Relaxed structures from a DFT study of Ga on Mo's site in MoSe2 (P63/mmc)

They can include metastable forms and reference structures, such as a clean host or a free molecule. Learned potentials proposed many of the starting structures, and made any amorphous part.

A periodic cell (GaMo17Se36, charge +1), relaxed in r2SCAN+rVV10:
54
Lattice="9.916 0 0 4.958 8.5875 0 0 0 13.0926" pbc="T T T"
Se 8.301 6.706 1.527
Se 1.746 0.877 1.623
Se 4.979 0.939 1.571
Se 8.241 0.934 1.63
Se 3.272 3.797 1.647
Se 6.632 3.817 1.627
Se 9.901 3.946 1.622
Se 4.968 6.687 1.624
Se 11.567 6.713 1.567
Ga 9.995 1.964 3.233
Mo 3.423 1.853 3.284
Mo 6.532 1.891 3.274
Mo 4.962 4.771 3.279
Mo 8.201 4.926 3.276
Mo 11.586 4.909 3.279
Mo 6.705 7.501 3.273
Mo 9.926 7.642 3.277
Mo 13.174 7.563 3.279
Se 1.734 0.886 4.916
Se 8.261 0.947 4.902
Se 3.272 3.8 4.915
Se 6.634 3.816 4.926
Se 9.902 3.931 4.915
Se 4.971 6.691 4.93
Se 4.986 0.938 4.986
Se 8.3 6.703 5.026
Se 11.565 6.714 4.989
Se 3.315 1.914 8.16
Se 6.623 1.914 8.16
Se 9.929 1.915 8.159
Se 4.966 4.776 8.16
Se 8.273 4.775 8.162
Se 11.58 4.776 8.159
Se 6.619 7.641 8.164
Se 9.929 7.644 8.167
Se 13.233 7.641 8.161
Mo 1.667 0.965 9.819
Mo 4.973 0.969 9.817
Mo 8.28 0.966 9.818
Mo 3.32 3.826 9.817
Mo 6.623 3.825 9.817
Mo 9.931 3.827 9.817
Mo 4.971 6.687 9.818
Mo 8.277 6.689 9.817
Mo 11.587 6.687 9.817
Se 3.317 1.916 11.476
Se 6.623 1.915 11.475
Se 9.928 1.916 11.478
Se 4.967 4.774 11.475
Se 8.273 4.775 11.471
Se 11.58 4.777 11.474
Se 6.62 7.638 11.473
Se 9.931 7.64 11.469
Se 13.233 7.639 11.475

A periodic cell (GaMo37Se76, charge -3), relaxed in r2SCAN+rVV10:
114
Lattice="-11.5687 -8.5875 0 -13.2214 5.725 0 -6.6107 0 -13.0926" pbc="T T T"
Se -24.77 -4.783 -11.469
Se -21.47 -4.778 -11.458
Se -14.892 -4.786 -11.456
Se -26.394 -1.935 -11.496
Se -23.114 -1.909 -11.473
Se -16.528 -1.86 -11.499
Se -13.245 -1.921 -11.47
Se -9.966 -1.937 -11.493
Se -19.837 -1.849 -11.497
Se -24.809 0.934 -11.474
Se -11.612 0.93 -11.496
Se -21.5 0.979 -11.474
Se -18.181 0.979 -11.467
Se -14.874 0.952 -11.484
Se -19.835 3.835 -11.457
Se -16.484 3.791 -11.497
Se -16.47 -7.67 -11.432
Se -18.185 -4.694 -11.44
Se -8.32 0.921 -11.431
Ga -18.167 -6.664 -9.816
Mo -14.759 -6.704 -9.814
Mo -26.423 -3.83 -9.815
Mo -23.122 -3.819 -9.816
Mo -13.234 -3.83 -9.814
Mo -19.877 -3.703 -9.817
Mo -16.488 -3.705 -9.817
Mo -24.772 -0.98 -9.815
Mo -11.595 -0.966 -9.815
Mo -8.341 -1.046 -9.815
Mo -21.474 -0.919 -9.815
Mo -18.178 -0.931 -9.816
Mo -14.893 -0.935 -9.815
Mo -23.177 1.903 -9.814
Mo -19.841 1.926 -9.815
Mo -16.499 1.911 -9.815
Mo -13.233 1.883 -9.815
Mo -10.03 1.89 -9.816
Mo -18.105 4.679 -9.815
Se -16.467 -7.672 -8.196
Se -21.469 -4.777 -8.174
Se -14.893 -4.785 -8.174
Se -11.587 -4.791 -8.155
Se -18.184 -4.699 -8.199
Se -23.114 -1.909 -8.158
Se -13.245 -1.921 -8.16
Se -8.319 0.921 -8.198
Se -21.499 0.978 -8.156
Se -18.181 0.978 -8.163
Se -19.834 3.835 -8.174
Se -13.2 3.805 -8.162
Se -26.393 -1.935 -8.134
Se -19.836 -1.851 -8.135
Se -16.529 -1.861 -8.132
Se -9.965 -1.937 -8.137
Se -11.611 0.931 -8.135
Se -14.874 0.952 -8.147
Se -16.484 3.791 -8.132
Se -18.177 -6.679 -4.941
Se -14.872 -6.68 -4.936
Se -11.567 -6.678 -4.926
Se -23.138 -3.814 -4.93
Se -19.833 -3.816 -4.938
Se -16.525 -3.817 -4.938
Se -13.22 -3.818 -4.931
Se -9.916 -3.818 -4.928
Se -21.486 -0.954 -4.929
Se -18.18 -0.954 -4.932
Se -14.871 -0.954 -4.931
Se -11.569 -0.956 -4.933
Se -8.264 -0.953 -4.94
Se -4.956 -0.952 -4.938
Se -19.833 1.908 -4.932
Se -16.526 1.909 -4.931
Se -13.221 1.912 -4.93
Se -9.914 1.91 -4.94
Se -14.872 4.773 -4.929
Mo -13.222 -7.632 -3.267
Mo -21.485 -4.769 -3.271
Mo -18.178 -4.769 -3.277
Mo -14.873 -4.771 -3.271
Mo -11.568 -4.769 -3.265
Mo -8.263 -4.771 -3.268
Mo -23.135 -1.908 -3.265
Mo -19.833 -1.908 -3.27
Mo -16.526 -1.91 -3.273
Mo -13.22 -1.91 -3.268
Mo -9.914 -1.907 -3.271
Mo -6.61 -1.906 -3.274
Mo -18.179 0.955 -3.271
Mo -14.872 0.956 -3.27
Mo -11.567 0.955 -3.273
Mo -8.262 0.954 -3.278
Mo -4.955 0.955 -3.275
Mo -16.526 3.819 -3.271
Mo -13.22 3.819 -3.268
Se -14.875 -6.679 -1.606
Se -11.569 -6.679 -1.601
Se -23.136 -3.815 -1.603
Se -19.83 -3.818 -1.612
Se -16.527 -3.817 -1.611
Se -13.221 -3.817 -1.603
Se -9.916 -3.815 -1.604
Se -6.61 -3.815 -1.609
Se -21.484 -0.955 -1.602
Se -18.178 -0.954 -1.611
Se -14.875 -0.954 -1.61
Se -11.567 -0.953 -1.61
Se -8.261 -0.952 -1.614
Se -4.959 -0.953 -1.611
Se -16.526 1.91 -1.61
Se -13.219 1.909 -1.608
Se -9.913 1.908 -1.614
Se -6.61 1.91 -1.617
Se -14.874 4.774 -1.603

A periodic cell (GaMo37Se76, charge -2, atomic moments summing to 0.9 μB), relaxed in r2SCAN+rVV10 with forces of up to 0.12 eV/Å left:
114
Lattice="-11.5687 -8.5875 0 -13.2214 5.725 0 -6.6107 0 -13.0926" pbc="T T T"
Se -16.439 -7.656 -11.455
Se -24.774 -4.764 -11.471
Se -21.487 -4.754 -11.469
Se -14.882 -4.758 -11.466
Se -18.187 -4.702 -11.455
Se -26.39 -1.912 -11.497
Se -23.116 -1.888 -11.477
Se -19.84 -1.85 -11.492
Se -16.535 -1.857 -11.498
Se -13.251 -1.897 -11.472
Se -9.983 -1.921 -11.498
Se -24.804 0.956 -11.474
Se -21.493 0.996 -11.479
Se -18.193 0.992 -11.471
Se -14.884 0.966 -11.483
Se -11.617 0.957 -11.491
Se -16.473 3.801 -11.509
Se -8.333 0.945 -11.427
Se -19.844 3.887 -11.439
Mo -14.754 -6.667 -9.819
Ga -18.131 -6.641 -9.829
Mo -26.426 -3.813 -9.817
Mo -23.128 -3.796 -9.817
Mo -13.232 -3.805 -9.817
Mo -19.889 -3.719 -9.82
Mo -16.49 -3.712 -9.82
Mo -24.77 -0.96 -9.817
Mo -8.397 -0.996 -9.809
Mo -21.477 -0.903 -9.817
Mo -18.184 -0.922 -9.818
Mo -14.902 -0.924 -9.817
Mo -11.602 -0.947 -9.814
Mo -23.164 1.92 -9.816
Mo -19.845 1.945 -9.816
Mo -16.518 1.924 -9.817
Mo -13.244 1.904 -9.816
Mo -10.031 1.931 -9.811
Mo -18.058 4.714 -9.818
Se -16.449 -7.653 -8.194
Se -14.884 -4.758 -8.171
Se -11.583 -4.771 -8.16
Se -21.486 -4.749 -8.163
Se -18.187 -4.717 -8.198
Se -23.116 -1.887 -8.157
Se -13.253 -1.899 -8.16
Se -6.618 -1.84 -8.19
Se -8.344 0.938 -8.183
Se -21.493 0.995 -8.154
Se -18.192 0.99 -8.163
Se -13.206 3.825 -8.162
Se -26.393 -1.911 -8.138
Se -19.839 -1.853 -8.145
Se -16.536 -1.86 -8.138
Se -9.987 -1.926 -8.129
Se -14.885 0.966 -8.15
Se -11.62 0.957 -8.137
Se -16.474 3.802 -8.126
Se -18.177 -6.68 -4.94
Se -14.872 -6.679 -4.935
Se -11.568 -6.678 -4.927
Se -23.138 -3.814 -4.931
Se -19.832 -3.816 -4.937
Se -16.525 -3.818 -4.937
Se -13.22 -3.818 -4.93
Se -9.917 -3.818 -4.928
Se -21.486 -0.954 -4.93
Se -18.18 -0.953 -4.933
Se -14.871 -0.954 -4.931
Se -11.569 -0.956 -4.931
Se -8.264 -0.954 -4.938
Se -4.957 -0.953 -4.936
Se -19.832 1.91 -4.932
Se -16.526 1.909 -4.931
Se -13.221 1.911 -4.931
Se -9.915 1.909 -4.938
Se -14.873 4.773 -4.929
Mo -13.221 -7.632 -3.268
Mo -21.484 -4.769 -3.273
Mo -18.178 -4.77 -3.278
Mo -14.873 -4.771 -3.272
Mo -11.568 -4.77 -3.266
Mo -8.262 -4.771 -3.27
Mo -23.136 -1.908 -3.267
Mo -19.832 -1.908 -3.273
Mo -16.526 -1.909 -3.274
Mo -13.22 -1.91 -3.269
Mo -9.914 -1.908 -3.271
Mo -6.61 -1.907 -3.274
Mo -18.179 0.955 -3.272
Mo -14.872 0.955 -3.271
Mo -11.567 0.956 -3.273
Mo -8.262 0.954 -3.278
Mo -4.956 0.955 -3.275
Mo -16.526 3.818 -3.271
Mo -13.22 3.819 -3.27
Se -14.874 -6.679 -1.608
Se -11.568 -6.679 -1.604
Se -23.136 -3.816 -1.607
Se -19.83 -3.817 -1.615
Se -16.527 -3.817 -1.613
Se -13.222 -3.818 -1.606
Se -9.915 -3.816 -1.606
Se -6.61 -3.815 -1.611
Se -21.483 -0.955 -1.607
Se -18.178 -0.954 -1.613
Se -14.875 -0.954 -1.612
Se -11.567 -0.952 -1.611
Se -8.261 -0.952 -1.614
Se -4.958 -0.953 -1.613
Se -16.526 1.909 -1.612
Se -13.22 1.91 -1.61
Se -9.914 1.908 -1.616
Se -6.61 1.909 -1.617
Se -14.874 4.773 -1.606

A periodic cell (GaMo17Se36, charge +1), relaxed in HSE06:
54
Lattice="9.916 0 0 4.958 8.5875 0 0 0 13.0926" pbc="T T T"
Se 8.05 0.821 1.439
Se 1.798 0.8 1.624
Se 4.921 0.935 1.642
Se 4.957 6.637 1.643
Se 8.294 6.692 1.571
Se 11.53 6.655 1.644
Se 6.59 3.831 1.654
Se 9.862 4.008 1.651
Se 3.225 3.774 1.765
Ga 9.842 1.846 2.712
Mo 6.553 1.912 3.242
Mo 13.203 7.57 3.238
Mo 4.951 4.762 3.318
Mo 8.169 4.928 3.313
Mo 6.688 7.467 3.295
Mo 9.904 7.631 3.311
Mo 3.379 1.821 3.377
Mo 11.529 4.88 3.389
Se 8.478 1.074 4.669
Se 1.733 0.865 4.896
Se 6.624 3.788 4.93
Se 9.88 3.963 4.928
Se 4.943 6.695 4.926
Se 5.046 0.938 4.967
Se 3.274 3.796 4.969
Se 8.28 6.705 5.049
Se 11.599 6.773 4.97
Se 3.303 1.903 8.162
Se 6.617 1.906 8.165
Se 9.919 1.909 8.171
Se 4.957 4.769 8.161
Se 8.268 4.769 8.166
Se 11.565 4.771 8.161
Se 6.611 7.639 8.168
Se 9.921 7.638 8.167
Se 13.224 7.639 8.165
Mo 1.659 0.96 9.806
Mo 4.964 0.962 9.798
Mo 8.272 0.96 9.807
Mo 3.309 3.819 9.793
Mo 6.615 3.822 9.796
Mo 9.922 3.822 9.803
Mo 4.965 6.681 9.796
Mo 8.27 6.684 9.797
Mo 11.577 6.683 9.797
Se 3.31 1.913 11.434
Se 6.608 1.914 11.432
Se 9.919 1.911 11.443
Se 4.956 4.768 11.431
Se 8.261 4.772 11.432
Se 11.574 4.772 11.433
Se 6.611 7.629 11.433
Se 9.921 7.634 11.431
Se 13.225 7.626 11.432

A periodic cell (GaMo17Se36, net moment 1 μB), relaxed in HSE06 with forces of up to 0.11 eV/Å left:
54
Lattice="9.916 0 0 4.958 8.5875 0 0 0 13.0926" pbc="T T T"
Se 1.737 0.882 1.638
Se 4.972 0.941 1.609
Se 8.227 0.925 1.645
Se 9.902 3.926 1.642
Se 4.969 6.698 1.648
Se 8.3 6.702 1.562
Se 11.562 6.703 1.596
Se 3.297 3.812 1.667
Se 6.628 3.816 1.657
Ga 9.986 1.953 3.236
Mo 3.402 1.873 3.278
Mo 6.543 1.889 3.277
Mo 4.966 4.786 3.279
Mo 8.232 4.911 3.277
Mo 11.582 4.886 3.278
Mo 6.708 7.528 3.276
Mo 9.915 7.631 3.278
Mo 13.17 7.571 3.277
Se 1.725 0.89 4.9
Se 4.973 0.94 4.947
Se 8.245 0.935 4.887
Se 3.297 3.811 4.891
Se 6.63 3.815 4.899
Se 9.903 3.911 4.898
Se 4.97 6.699 4.907
Se 8.3 6.701 4.993
Se 11.563 6.702 4.959
Se 3.316 1.915 8.181
Se 6.624 1.915 8.181
Se 9.929 1.916 8.181
Se 4.969 4.777 8.181
Se 8.275 4.777 8.182
Se 11.58 4.777 8.18
Se 6.621 7.641 8.183
Se 9.929 7.643 8.186
Se 13.234 7.643 8.181
Mo 1.669 0.965 9.818
Mo 4.974 0.968 9.818
Mo 8.28 0.965 9.818
Mo 3.32 3.826 9.817
Mo 6.626 3.826 9.817
Mo 9.932 3.828 9.818
Mo 4.973 6.689 9.817
Mo 8.278 6.689 9.817
Mo 11.588 6.689 9.817
Se 9.93 7.641 11.449
Se 3.317 1.916 11.454
Se 6.624 1.915 11.454
Se 9.929 1.916 11.455
Se 4.969 4.776 11.452
Se 8.274 4.776 11.451
Se 11.581 4.777 11.453
Se 6.621 7.64 11.452
Se 13.234 7.641 11.454

A periodic cell (GaMo17Se36, charge -1, net moment 2 μB), relaxed in HSE06 with forces of up to 0.16 eV/Å left:
54
Lattice="9.916 0 0 4.958 8.5875 0 0 0 13.0926" pbc="T T T"
Se 1.714 0.899 1.649
Se 4.969 0.934 1.576
Se 6.62 3.817 1.648
Se 9.9 3.91 1.645
Se 4.961 6.682 1.647
Se 8.289 6.7 1.58
Se 11.556 6.707 1.579
Se 8.226 0.931 1.661
Se 3.273 3.799 1.661
Mo 3.411 1.855 3.27
Mo 6.512 1.884 3.269
Ga 9.958 1.946 3.275
Mo 4.95 4.764 3.269
Mo 8.226 4.883 3.269
Mo 11.576 4.892 3.268
Mo 6.681 7.544 3.27
Mo 9.923 7.642 3.269
Mo 13.158 7.558 3.27
Se 1.718 0.896 4.893
Se 8.224 0.929 4.881
Se 3.273 3.801 4.877
Se 6.62 3.816 4.889
Se 9.9 3.91 4.894
Se 4.961 6.681 4.894
Se 4.971 0.933 4.963
Se 8.29 6.699 4.959
Se 11.555 6.705 4.959
Se 3.304 1.908 8.177
Se 6.613 1.907 8.176
Se 9.916 1.909 8.178
Se 4.956 4.77 8.178
Se 8.263 4.769 8.177
Se 11.567 4.769 8.176
Se 6.608 7.634 8.178
Se 9.916 7.636 8.182
Se 13.222 7.636 8.176
Mo 1.657 0.956 9.816
Mo 4.962 0.961 9.817
Mo 8.267 0.957 9.816
Mo 3.307 3.818 9.816
Mo 6.614 3.818 9.816
Mo 9.919 3.821 9.816
Mo 4.96 6.683 9.816
Mo 8.264 6.681 9.816
Mo 11.575 6.681 9.815
Se 3.303 1.907 11.456
Se 6.614 1.907 11.456
Se 9.916 1.908 11.454
Se 4.957 4.769 11.454
Se 8.262 4.769 11.454
Se 11.568 4.77 11.454
Se 6.609 7.635 11.455
Se 9.918 7.633 11.45
Se 13.221 7.636 11.455

A periodic cell (GaMo17Se36, charge -2, net moment 1 μB), relaxed in HSE06:
54
Lattice="9.916 0 0 4.958 8.5875 0 0 0 13.0926" pbc="T T T"
Se 1.716 0.898 1.64
Se 4.964 0.94 1.604
Se 6.598 3.821 1.647
Se 9.894 3.876 1.643
Se 8.292 6.68 1.58
Se 11.544 6.69 1.589
Se 8.228 0.935 1.688
Se 3.288 3.817 1.655
Se 4.949 6.711 1.67
Mo 3.389 1.887 3.27
Mo 6.519 1.907 3.28
Ga 9.987 1.945 3.261
Mo 4.946 4.776 3.273
Mo 8.209 4.858 3.268
Mo 11.575 4.868 3.269
Mo 6.717 7.553 3.27
Mo 9.908 7.614 3.273
Mo 13.118 7.571 3.283
Se 1.706 0.901 4.889
Se 4.955 0.938 4.945
Se 8.212 0.923 4.89
Se 3.285 3.816 4.886
Se 6.6 3.826 4.899
Se 9.891 3.859 4.881
Se 4.954 6.708 4.882
Se 8.291 6.676 4.961
Se 11.536 6.679 4.96
Se 3.303 1.908 8.174
Se 6.612 1.907 8.173
Se 9.916 1.909 8.174
Se 4.956 4.772 8.176
Se 8.263 4.769 8.175
Se 11.566 4.769 8.174
Se 6.609 7.634 8.175
Se 9.915 7.636 8.179
Se 13.221 7.636 8.172
Mo 1.657 0.957 9.814
Mo 4.962 0.962 9.815
Mo 8.266 0.958 9.814
Mo 3.306 3.819 9.815
Mo 6.614 3.819 9.814
Mo 9.919 3.821 9.816
Mo 4.96 6.685 9.815
Mo 8.264 6.681 9.815
Mo 11.575 6.682 9.814
Se 3.303 1.908 11.456
Se 6.613 1.907 11.456
Se 9.916 1.907 11.455
Se 4.957 4.771 11.453
Se 8.261 4.769 11.454
Se 11.568 4.77 11.455
Se 6.609 7.635 11.455
Se 9.917 7.633 11.451
Se 13.22 7.636 11.455

A periodic cell (GaMo17Se36, net moment 3 μB), relaxed in HSE06:
54
Lattice="9.916 0 0 4.958 8.5875 0 0 0 13.0926" pbc="T T T"
Se 1.701 0.902 1.63
Se 4.974 0.946 1.603
Se 8.247 0.936 1.647
Se 6.616 3.813 1.646
Se 9.894 3.889 1.635
Se 4.958 6.68 1.64
Se 8.281 6.693 1.596
Se 11.561 6.694 1.601
Se 3.282 3.806 1.651
Mo 3.376 1.868 3.266
Mo 6.542 1.888 3.275
Ga 9.957 1.943 3.273
Mo 4.952 4.766 3.27
Mo 8.244 4.86 3.272
Mo 11.568 4.857 3.272
Mo 6.673 7.572 3.267
Mo 9.925 7.641 3.27
Mo 13.17 7.582 3.265
Se 1.694 0.901 4.904
Se 4.963 0.945 4.937
Se 8.24 0.942 4.895
Se 3.283 3.804 4.888
Se 6.615 3.817 4.899
Se 9.898 3.895 4.913
Se 4.956 6.682 4.895
Se 8.28 6.694 4.943
Se 11.566 6.701 4.938
Se 3.305 1.908 8.18
Se 6.612 1.907 8.178
Se 9.917 1.909 8.179
Se 4.957 4.771 8.18
Se 8.264 4.771 8.179
Se 11.568 4.77 8.178
Se 6.609 7.633 8.181
Se 9.916 7.635 8.183
Se 13.223 7.635 8.179
Mo 1.655 0.956 9.816
Mo 4.961 0.959 9.816
Mo 8.266 0.957 9.816
Mo 3.306 3.818 9.816
Mo 6.613 3.818 9.815
Mo 9.918 3.82 9.815
Mo 4.96 6.682 9.817
Mo 8.264 6.681 9.816
Mo 11.574 6.681 9.815
Se 9.917 7.633 11.448
Se 3.304 1.908 11.453
Se 6.613 1.909 11.452
Se 9.917 1.909 11.452
Se 4.957 4.769 11.451
Se 8.262 4.77 11.451
Se 11.568 4.771 11.452
Se 6.61 7.634 11.452
Se 13.221 7.635 11.453

A periodic cell (GaMo17Se36, charge +1), relaxed in DD-RSH-CAM:
54
Lattice="9.916 0 0 4.958 8.5875 0 0 0 13.0926" pbc="T T T"
Se 8.048 0.82 1.436
Se 1.804 0.798 1.617
Se 4.922 0.937 1.643
Se 9.863 4.014 1.645
Se 4.957 6.636 1.641
Se 8.294 6.692 1.571
Se 11.531 6.656 1.645
Se 6.59 3.832 1.652
Se 3.227 3.775 1.762
Ga 9.844 1.847 2.716
Mo 6.554 1.914 3.244
Mo 13.205 7.571 3.241
Mo 4.95 4.761 3.317
Mo 8.17 4.926 3.313
Mo 6.687 7.468 3.295
Mo 9.903 7.63 3.311
Mo 3.377 1.825 3.377
Mo 11.532 4.876 3.389
Se 8.474 1.072 4.679
Se 1.73 0.864 4.9
Se 6.623 3.79 4.933
Se 9.878 3.961 4.931
Se 4.944 6.694 4.929
Se 5.044 0.939 4.967
Se 3.274 3.797 4.972
Se 8.278 6.704 5.05
Se 11.598 6.771 4.97
Se 3.303 1.903 8.161
Se 6.617 1.906 8.164
Se 9.918 1.909 8.17
Se 4.956 4.769 8.16
Se 8.268 4.769 8.165
Se 11.565 4.77 8.16
Se 6.611 7.64 8.167
Se 9.921 7.638 8.166
Se 13.224 7.639 8.164
Mo 1.658 0.96 9.805
Mo 4.964 0.962 9.797
Mo 8.272 0.96 9.806
Mo 3.309 3.819 9.793
Mo 6.615 3.822 9.795
Mo 9.922 3.822 9.802
Mo 4.965 6.681 9.795
Mo 8.27 6.684 9.796
Mo 11.577 6.682 9.796
Se 3.31 1.913 11.435
Se 6.608 1.914 11.433
Se 9.919 1.911 11.444
Se 4.956 4.768 11.431
Se 8.26 4.772 11.432
Se 11.574 4.772 11.434
Se 6.611 7.628 11.434
Se 9.921 7.634 11.431
Se 13.225 7.626 11.432

A periodic cell (GaMo17Se36, net moment 1 μB), relaxed in DD-RSH-CAM with forces of up to 0.12 eV/Å left:
54
Lattice="9.916 0 0 4.958 8.5875 0 0 0 13.0926" pbc="T T T"
Se 1.739 0.88 1.632
Se 4.972 0.942 1.608
Se 8.225 0.924 1.639
Se 9.901 3.93 1.635
Se 4.969 6.697 1.646
Se 8.3 6.703 1.561
Se 11.563 6.703 1.596
Se 3.297 3.811 1.665
Se 6.628 3.816 1.655
Ga 9.986 1.953 3.236
Mo 3.4 1.872 3.278
Mo 6.544 1.889 3.277
Mo 4.966 4.785 3.278
Mo 8.233 4.91 3.277
Mo 11.58 4.885 3.278
Mo 6.706 7.53 3.276
Mo 9.916 7.632 3.278
Mo 13.172 7.572 3.277
Se 1.727 0.888 4.906
Se 4.973 0.941 4.948
Se 8.244 0.935 4.893
Se 3.297 3.811 4.892
Se 6.63 3.816 4.901
Se 9.903 3.914 4.904
Se 4.97 6.698 4.91
Se 8.3 6.702 4.993
Se 11.564 6.703 4.96
Se 3.316 1.915 8.18
Se 6.624 1.914 8.18
Se 9.929 1.916 8.18
Se 4.968 4.777 8.181
Se 8.275 4.776 8.181
Se 11.58 4.776 8.179
Se 6.62 7.641 8.182
Se 9.929 7.643 8.185
Se 13.234 7.642 8.18
Mo 1.669 0.965 9.818
Mo 4.974 0.969 9.818
Mo 8.28 0.966 9.818
Mo 3.32 3.826 9.817
Mo 6.626 3.826 9.817
Mo 9.932 3.828 9.818
Mo 4.973 6.69 9.817
Mo 8.277 6.689 9.817
Mo 11.588 6.689 9.817
Se 9.93 7.64 11.449
Se 3.317 1.916 11.456
Se 6.624 1.915 11.455
Se 9.928 1.916 11.456
Se 4.969 4.776 11.453
Se 8.274 4.776 11.452
Se 11.581 4.777 11.454
Se 6.621 7.64 11.453
Se 13.234 7.641 11.454

A periodic cell (GaMo17Se36, charge -1, net moment 2 μB), relaxed in DD-RSH-CAM:
54
Lattice="9.916 0 0 4.958 8.5875 0 0 0 13.0926" pbc="T T T"
Se 1.717 0.902 1.645
Se 4.97 0.932 1.577
Se 9.903 3.909 1.64
Se 4.957 6.684 1.648
Se 8.287 6.699 1.577
Se 11.556 6.708 1.581
Se 8.223 0.93 1.657
Se 3.275 3.8 1.668
Se 6.62 3.811 1.65
Mo 3.413 1.845 3.27
Mo 6.514 1.881 3.269
Ga 9.957 1.946 3.274
Mo 4.956 4.768 3.269
Mo 8.228 4.886 3.269
Mo 11.568 4.898 3.269
Mo 6.683 7.547 3.27
Mo 9.92 7.641 3.269
Mo 13.16 7.562 3.27
Se 1.72 0.9 4.897
Se 8.221 0.928 4.884
Se 3.275 3.801 4.871
Se 6.62 3.811 4.887
Se 9.903 3.908 4.899
Se 4.957 6.683 4.892
Se 4.972 0.931 4.962
Se 8.288 6.698 4.961
Se 11.555 6.706 4.957
Se 3.304 1.908 8.177
Se 6.612 1.907 8.177
Se 9.916 1.909 8.177
Se 4.956 4.77 8.178
Se 8.263 4.769 8.178
Se 11.567 4.769 8.177
Se 6.608 7.633 8.178
Se 9.916 7.635 8.182
Se 13.222 7.636 8.176
Mo 1.656 0.957 9.816
Mo 4.962 0.961 9.817
Mo 8.267 0.958 9.816
Mo 3.307 3.819 9.816
Mo 6.614 3.819 9.816
Mo 9.919 3.821 9.816
Mo 4.96 6.683 9.816
Mo 8.264 6.681 9.816
Mo 11.575 6.681 9.815
Se 9.918 7.632 11.45
Se 3.303 1.907 11.456
Se 6.613 1.907 11.456
Se 9.916 1.908 11.455
Se 4.956 4.769 11.454
Se 8.262 4.769 11.454
Se 11.568 4.77 11.454
Se 6.609 7.634 11.454
Se 13.222 7.635 11.455

A periodic cell (GaMo17Se36, charge -2, net moment 1 μB), relaxed in DD-RSH-CAM with forces of up to 0.11 eV/Å left:
54
Lattice="9.916 0 0 4.958 8.5875 0 0 0 13.0926" pbc="T T T"
Se 1.717 0.897 1.634
Se 4.965 0.939 1.601
Se 6.599 3.819 1.647
Se 9.894 3.88 1.637
Se 8.291 6.682 1.578
Se 11.544 6.693 1.586
Se 8.229 0.934 1.682
Se 3.285 3.815 1.657
Se 4.947 6.71 1.669
Mo 3.391 1.879 3.27
Mo 6.52 1.902 3.279
Ga 9.988 1.946 3.262
Mo 4.945 4.776 3.273
Mo 8.212 4.862 3.268
Mo 11.57 4.873 3.269
Mo 6.714 7.553 3.27
Mo 9.908 7.614 3.273
Mo 13.118 7.573 3.283
Se 1.708 0.899 4.896
Se 4.957 0.937 4.948
Se 8.213 0.923 4.895
Se 3.282 3.814 4.885
Se 6.601 3.825 4.899
Se 9.891 3.863 4.888
Se 4.953 6.707 4.883
Se 8.29 6.678 4.963
Se 11.537 6.681 4.963
Se 3.303 1.908 8.173
Se 6.612 1.907 8.172
Se 9.916 1.909 8.174
Se 4.956 4.772 8.175
Se 8.263 4.769 8.174
Se 11.566 4.769 8.173
Se 6.608 7.634 8.174
Se 9.915 7.636 8.178
Se 13.221 7.637 8.171
Mo 1.657 0.957 9.814
Mo 4.962 0.962 9.815
Mo 8.267 0.958 9.814
Mo 3.306 3.819 9.815
Mo 6.614 3.819 9.814
Mo 9.919 3.822 9.816
Mo 4.96 6.685 9.815
Mo 8.264 6.681 9.815
Mo 11.575 6.682 9.814
Se 3.303 1.907 11.457
Se 6.613 1.907 11.457
Se 9.916 1.907 11.456
Se 4.957 4.771 11.454
Se 8.261 4.768 11.455
Se 11.567 4.77 11.456
Se 6.609 7.635 11.456
Se 9.917 7.633 11.451
Se 13.22 7.636 11.456

A periodic cell (GaMo17Se36, net moment 3 μB), relaxed in DD-RSH-CAM:
54
Lattice="9.916 0 0 4.958 8.5875 0 0 0 13.0926" pbc="T T T"
Se 1.709 0.899 1.624
Se 4.972 0.942 1.6
Se 8.238 0.934 1.64
Se 6.616 3.814 1.645
Se 9.897 3.9 1.627
Se 4.957 6.681 1.641
Se 8.284 6.694 1.593
Se 11.56 6.699 1.599
Se 3.283 3.806 1.652
Mo 3.379 1.864 3.267
Mo 6.54 1.885 3.272
Ga 9.956 1.943 3.273
Mo 4.949 4.764 3.269
Mo 8.243 4.86 3.272
Mo 11.566 4.86 3.272
Mo 6.673 7.571 3.268
Mo 9.922 7.639 3.269
Mo 13.167 7.582 3.268
Se 1.705 0.899 4.91
Se 4.967 0.941 4.939
Se 8.234 0.937 4.902
Se 3.284 3.804 4.887
Se 6.614 3.815 4.897
Se 9.899 3.905 4.919
Se 4.957 6.682 4.895
Se 8.283 6.696 4.946
Se 11.563 6.702 4.941
Se 3.304 1.907 8.179
Se 6.611 1.907 8.178
Se 9.916 1.908 8.179
Se 4.956 4.77 8.18
Se 8.263 4.77 8.179
Se 11.568 4.77 8.178
Se 6.609 7.633 8.18
Se 9.916 7.634 8.182
Se 13.222 7.634 8.178
Mo 1.657 0.957 9.816
Mo 4.962 0.96 9.816
Mo 8.268 0.958 9.816
Mo 3.308 3.819 9.816
Mo 6.614 3.819 9.815
Mo 9.92 3.821 9.816
Mo 4.961 6.683 9.817
Mo 8.265 6.682 9.816
Mo 11.575 6.682 9.816
Se 9.916 7.633 11.45
Se 3.304 1.907 11.454
Se 6.612 1.908 11.453
Se 9.916 1.908 11.453
Se 4.957 4.769 11.452
Se 8.262 4.769 11.452
Se 11.568 4.77 11.453
Se 6.61 7.633 11.453
Se 13.22 7.634 11.454
